First-principles data

Ni2GaAs (P21/c) by r2SCAN → modulus of rigidity (G) 63 GPa, Young's modulus 165 GPa
Sr$_{4}$Al$_{6}$O$_{12}$S (I$\bar{4}$3m) by an estimate of Ce³⁺'s light (r²SCAN+U ΔSCF and a learned potential's force constants, scaled to measurement) → estimated Ce³⁺ 5d–4f photoluminescence (PL) energy 3.67 eV
Mg$_{2}$HgSe$_{3}$ (Cc) by G0W0 with spin-orbit coupling → calculated electronic band gap 2.6 eV
Tb$_{3}$Co$_{2}$Ge$_{4}$ (C2/m) by r2SCAN → E$_{form}$ -0.7 eV per atom
ordered InSb$_{0.5}$As$_{0.5}$ (P$\bar{4}$m2), Li interstitial by a hydrogen-like model (on r²SCAN+rVV10's band mass) (remark: a hydrogen-like estimate) → donor ionisation energy (E$_{C}$ − E$_{D}$) 0.00 eV, min(E$_{T}$ − E$_{V}$, E$_{C}$ − E$_{T}$) for the deepest defect level 0.00 eV
Ba$_{8}$Ca$_{8}$Mo$_{7}$PoF$_{56}$ (P1) by r²SCAN+U → E$_{form}$ -3.6 eV per atom
PbTi$_{2}$O$_{5}$ (Pmmn) by HSE06 → calculated E$_{g}$ (direct) 4.24 eV, calculated E$_{g}$ (with SOC) 4.05 eV, calculated density 5.60 g/cm³, decomposition energy (negative if stable) 22 meV atom⁻¹
In$_{31}$NbTe$_{16}$Se$_{32}$ (Cm) by HSE06 → calculated electronic band gap 1.3 eV
Sr2RuTaO6 (C2/m) by r2SCAN → E$_{form}$ -2.8 eV per atom
LiCuIn2Se4 (I-4) by r²SCAN+rVV10 → E$_{form}$ -0.8 eV per atom
inverse spinel Zn$_{2}$SnO$_{4}$ (Imma) by r²SCAN (on a learned potential's structures, which DFT didn't relax again where its forces were small, with any size correction from that potential's own relaxations) → activation barrier for interstitial hydrogen migration in three dimensions 0.954 eV
RbCuTe3 (P-1) by HSE06 → calculated E$_{g}$ (direct) 0.75 eV, calculated E$_{g}$ (with SOC) 0.56 eV